formula, symmetry, system, measured, method, remark, result
ordered Sr₀.₅Ca₀.₅O, P4/mmm, -, -, HSE12, -, calculated VBM–CBM gap 5.4 eV
K₂CaCdSb₂, P4̄m2, -, -, PBEsol, -, average volume per atom 34 A^3/atom
AgCr₄NiS₈, F4̄3m, -, -, r2SCAN, doubtful, average volume per atom 18 A^3/atom
InSbSe₃, Cmc2₁, -, InSbSe3 (Pnma): band gap 0.92 eV (optical measurement), HSE06+D3(BJ), -, calculated Eg^dir 1.436 eV
LaCo2Ga2, I4/mmm, -, -, LDA, -, calculated VBM–CBM gap 0.0 eV
SrRhSi, P4/nmm, lattice fixed to that of SrCoSi, -, HSE06, -, N(E) within ~0.2 eV of EF 0.399 states/eV per atom
NaScSeTe, R3m, -, -, vdW-DF-C09, -, formation energy from the elements -1.5 eV atom⁻¹
SmNi₂P₂, Fmmm, "biaxial ε∥ = +2%, (001) plane", -, PBEsol+DMFT, 4f levels left out, calculated VBM–CBM gap 0.0 eV
Hf₂Al, I4/mcm, lattice fixed to that of Hf₂Si, -, PBEsol, without LO-TO splitting, ω_max(Γ) 446 cm^-1
BaGa2As2, R-3m, -, -, MACE-MPA-0 (machine-learned potential), -, compression modulus 43 GPa
alpha-TiPd, -, "biaxial ε∥ = -1.2%, (100) plane", -, PBEsol, -, N(E) within ~0.2 eV of EF 1.156 states/eV per atom; Fermi-surface average of vF 3.121 10⁵ m/s; strain energy 3.459 meV/atom; average of the two in-plane principal stresses (tension taken as positive) -2.937 GPa
AlBNP, P3m1, -0.75% biaxial strain in the (0001) plane, -, PBEsol on HSE06 bands+SOC, -, "isotropically averaged electron mobility μe at 300 K 390.1 cm2/V·s; average electron mobility in the strained plane at 300 K 324.4 cm2/V·s; electron drift mobility at 300 K, perpendicular to the strain plane 521.7 cm2/V·s; orientation-averaged mobility of holes at 300 K 204.5 cm2/V·s; mean mobility of holes parallel to the strained plane at 300 K 282.5 cm2/V·s; μh,⊥ (⊥ to strained plane, T = 300 K) 48.48 cm2/V·s"
Ag₂CdPbO₄, I4̄2m, -, -, PBEsol, -, formation energy from the elements -0.5 eV atom⁻¹
In₂O₃, P31c, -, -, PET-OMat-S+D3(BJ) (machine-learned potential), -, lowest q = 0 optical phonon frequency ν_opt (minus sign if imaginary) -49.12 cm^-1
FrLuS2, P63/mmc, on the lattice of FrLuSe2, -, HLE16, -, calculated VBM–CBM gap 3.5 eV
ordered TiPtGe₀.₅Sn₀.₅, R3m, -, -, r2SCAN, -, average volume per atom 19 A^3/atom